CaSnN2 (R-3m): calculated and measured properties

### Band gap
| source | value | notes |
|---|---|---|
| r2SCAN+rVV10 | 2.20 eV | calculated |
| HSEsol | 3.03 eV | calculated |
| r2SCANh | 2.89 eV | calculated |
| r2SCAN | 2.16 eV | calculated |
| WC | 1.59 eV | calculated |
| MS0 | 2.01 eV | calculated |
| LDA | 1.59 eV | calculated |
| vdW-DF3-opt2 | 1.54 eV | calculated |
| PBEsol | 1.65 eV | calculated |
| HSE06 | 2.77 eV | calculated |
| an optimally tuned hybrid with spin-orbit coupling | 2.75 eV | calculated |
| QSGW with the vertex | 3.16 eV | calculated |
| PBE | 1.45 eV | calculated |
| vdW-DF | 1.04 eV | calculated |
| expt. | 2.3 eV | UV-vis diffuse reflectance |